DFT results

Task: estimate the PBE+D3(BJ) result for InGaAl2O6 in Cm (remark: doubtful: it includes the strain energy of another functional's geometry).
Answer: enthalpy of formation -2.3 eV per atom

Task: estimate the LDA result for the (110) surface of CsCl-type CoSi in Pm-3m (11.7 Å film).
Answer: magnetic moment 0.1 Bohr magnetons per atom

Task: estimate the PBEsol result for F substituting for N in Ta6CN2 in P-31m (1 in 6).
Answer: average DOS within approximately ±0.4 eV of the Fermi level 0.402 states/eV per atom

Task: estimate the PBEsol result for In2O3 in Pbcn.
Answer: computed VBM–CBM gap 0.6 eV
Measurements on In2O3 (cubic bixbyite, Ia-3) find a band gap of 2.7 eV (single crystal, photoemission).

Task: estimate the PBEsol+D3(BJ) result for MgPbO2(100) surface in P4/nmm (film 9.6 angstroms in thickness).
Answer: E_vac − E_CBM 3.4 eV

Task: estimate the HSEsol result for K2AlInTe4 in I-42m.
Answer: computed VBM–CBM gap 2.0 eV

Task: estimate the rSCAN result for tetragonal lithium metaborate(110) surface (film 8.9 angstroms in thickness).
Answer: E_vac − E_CBM 0.7 eV

Task: estimate the RPBE result for ordered Mg0.2Zn0.8Te in R3m (remark: doubtful: it includes the strain energy of another functional's geometry).
Answer: enthalpy of formation -0.5 eV per atom

Q: What does r2SCAN give for a neutral vacancy on the zinc sublattice (V_Zn) in C15 HfZn2 in Fd-3m (supercell of 24 atoms, under hafnium-rich conditions)?
A: The ΔEf is 1.6 eV.

Q: What does LDA give for InAl2SbAs2(100) surface in Imm2 (film 6.3 angstroms in thickness)?
A: The E_vac − E_CBM is 5.0 eV.

Task: estimate the PBE+D3(BJ) result for HfS2 in P63mc.
Answer: lattice parameter along the a axis 3.610 Å and unit-cell parameter c 11.66 Å

Q: What does PBE give for a neutral vacancy on the potassium sublattice (V_K) in rock salt potassium chloride (32 atoms per supercell)?
A: The max. atomic spin moment ms is 0.083 μ_B.

Task: estimate the PBE result for the (11-20) surface of Li2TaNbO6 in R-3 (7.8 Å film).
Answer: E_vac − E_CBM 4.2 eV

Task: estimate the PET-OMAD-S (machine-learned potential) result for ordered GeSe0.5S0.5 in Pm (remark: doubtful: it includes the strain energy of another functional's geometry).
Answer: mixing energy relative to GeSe and GeS in the R3m structure 5.109 meV per atom

Q: What does optB88-vdW give for the (010) surface of ZrP2 in Pnma (5.3 Å film) (remark: doubtful: the gap is so narrow that the bands may be crossed or inverted)?
A: The computed direct gap Eg,dir is 0.334 eV.

Q: What does PET-OMat-S (machine-learned potential) give for the neutral vacancy (V_Ge) in germanium in P-3m1 (36-atom supercell, elemental reference states)?
A: The ΔEf is 2.5 eV.
In the lab, Ge (Fd-3m) shows a vacancy formation energy of 2 eV (quenching).

Q: What does r2SCAN give for a 2D form of Sn2GeSe6?
A: The enthalpy of formation is -0.3 eV per atom.

Q: What does PBEsol give for FeCo2(0001) surface in P-3m1 (film 18.5 angstroms in thickness)?
A: The average DOS within approximately ±0.2 eV of the Fermi level is 1.191 states/eV per atom, the spin polarization ratio near the Fermi energy is -71.69 % and the max. atomic spin moment ms is 2.533 μ_B.

Task: estimate the AM05 result for the (11-20) surface of PtAgCu3 in R3m (6.8 Å film).
Answer: work function φ 4.2 eV

Task: estimate the PBEsol result for CoPtSi2 in Pmc21.
Answer: cell volume per atom 13 Å^3/atom

Task: estimate the PBE result for substitutional gallium (Ga_Si) in diamond cubic silicon (1 out of 32).
Answer: computed widest band gap in the vicinity of the Fermi level 0.535 eV and computed electronic gap between occupied and empty levels 0.000 eV
As measured, undoped Si (diamond, Fd-3m) has a band gap of 1.17 eV.

Task: estimate the r2SCAN result for a neutral vacancy on the copper sublattice (V_Cu) in CuIn2O4 in Fd-3m (28-atom supercell, elemental reference states) (remark: doubtful: it includes the strain energy of another functional's geometry).
Answer: ΔEf 3.2 eV

Task: estimate the r²SCAN+rVV10 result for bromine replacing sulfur (Br_S) in Hf2ZrS2Se4 in Cm (1 out of 6) (remark: doubtful).
Answer: substitutional energy 0.2 eV

Task: estimate the PBE+D3 result for tin replacing gallium (Sn_Ga) (site 2 of 2) in Ga2AlP3 in P3m1 (1 out of 8) (remark: doubtful: it includes the strain energy of another functional's geometry).
Answer: substitutional energy 1.7 eV

Task: estimate the PBE result for B substituting for Si (site 3 of 5) in Si5C4Ge in Cm (1 in 15) (remark: doubtful: it includes the strain energy of another functional's geometry).
Answer: substitutional energy 0.0 eV

Q: What does PBEsol give for rock-salt YSb in Fm-3m?
A: The average DOS within approximately ±0.2 eV of the Fermi level is 0.149 states/eV per atom and the Fermi-surface average of vF is 7.474 10⁵ m/s.

Task: estimate the SevenNet-l3i5 (machine-learned potential) result for CuAu-ordered In0.5Ga0.5Sb.
Answer: incompressibility 32 GPa

Q: What does PBE give for Hf2CN(010) surface in Pmmn (film 4.6 angstroms in thickness)?
A: The average DOS within approximately ±0.2 eV of the Fermi level is 0.353 states/eV per atom.

Q: What does HSE06@PBE give for InGaO3 in R-3?
A: The computed VBM–CBM gap is 3.3 eV.
In experiments on InGaO3 (β-Ga2O3 type, C2/m), the band gap is 3.3 eV (approximate).

Task: estimate the MACE-MPA-0 (machine-learned potential) result for B6N3AsP2 in P31m.
Answer: cell volume per atom 9 Å^3/atom

Task: estimate the PBE result for Mn2CuAuIn8 in P422 (remark: not the ground state).
Answer: average DOS within approximately ±0.4 eV of the Fermi level 0.609 states/eV per atom, spin polarization ratio near the Fermi energy -27.50 %, max. atomic spin moment ms 3.337 μ_B and mixing energy relative to MnCuIn4 and MnAuIn4 in the I422 structure -0.324 meV per atom

Task: estimate the MACE-MPA-0 (machine-learned potential) result for Th2S3-type titanium(III) oxide(001) surface (film 16.4 angstroms in thickness).
Answer: γ_surf 1.4 J/m²